## Sr$_{2}$TiPbO$_{6}$ (R$\bar{3}$)
PBEsol results
V/N: 13.2 Å³ per atom

## Hg3Zn2S2Te3 (Imm2)
BEEF-vdW results
V/N: 30.4 Å³ per atom

## Ag$_{3}$AsS$_{4}$ (Pmn2$_{1}$), P = 1 GPa
HSE06 results
V/N: 22.5 Å³ per atom
lab value: Ag3AsS4 (Pmn21) at ambient pressure: volume 22.33 Å³/atom (diffraction)

## Bi$_{4}$Ge$_{3}$O$_{12}$ (I4/mmm), +4.5% uniaxial strain parallel to [110]
r²SCAN+D3(BJ) results
V/N: 12.0 Å³ per atom
lab value: unstrained Bi4Ge3O12 (I-43d): volume 15.22 Å³/atom (diffraction)